Computed values

Within LAK, Ge2HfZrO6 [Pm] is found to have a calculated bandgap energy of 3.96 eV.

In the lab, unstrained ZnV2O6 (C2/m) shows a band gap of 2.09 eV (powder, diffuse reflectance). Within B3LYP, ZnV2O6 (zinc metavanadate) [C2/m] (in the CdV2O6 lattice) is found to have a calculated bandgap energy of 4.00 eV.

C2H6Cl5SeTa [Cmc2_1] (+1% biaxial strain parallel to (001)) was studied in rVV10, where its calculated bandgap energy equals 2.11 eV.

NbTiMoS6 [P3m1] (ε_biax = +2% in the (0001) plane, all other strains zero) was studied in MS-PBEl, where its calculated bandgap energy equals 0.00 eV.

Within HSE06, CuGeF4 [C2/c] (at 9 GPa) is found to have a calculated bandgap energy of 2.67 eV.

Within GGA-PBEsol, LaInS2 [R-3m] is found to have a calculated bandgap energy of 1.28 eV.

Mo3RhPt2 [P3m1] was studied in HSE06, where its calculated bandgap energy equals 0.00 eV.

CmS2 [P2_1/m] (-1.6% uniaxial deformation along [001]) was studied in PBEsol+SOC, where its calculated bandgap energy equals 0.00 eV.

Within LDA, Cd2MgS2Se [Imm2] is found to have a calculated bandgap energy of 1.29 eV.

Ti3NbFe2 [P4/mmm] was studied in HSE06, where its calculated bandgap energy equals 0.00 eV.

Within M11, ZnY2GeN4 [I-42m] is found to have a calculated bandgap energy of 7.03 eV.

In the lab, SiSe2 (phase not stated) shows a band gap of 2.4 eV. Within HSE06+D3, SiSe2 [P-3m1] is found to have a calculated bandgap energy of 1.13 eV.

ordered Pb2Cu2Te0.5S0.5Se2 [P-1] was studied in PBEsol0, where its calculated bandgap energy equals 1.00 eV.

Within HSE06, BaCaBiBr [R-3m] (in the BaCaSbBr lattice) is found to have a calculated bandgap energy of 2.48 eV.

Si5S6 [C2/m] (-0.8% uniaxial deformation along [100]) was studied in GGA-PBEsol, where its calculated bandgap energy equals 0.00 eV.

Ca2AlCrF10 [P-1] (at p = 6 GPa) was studied in r²SCAN, where its calculated bandgap energy equals 3.33 eV.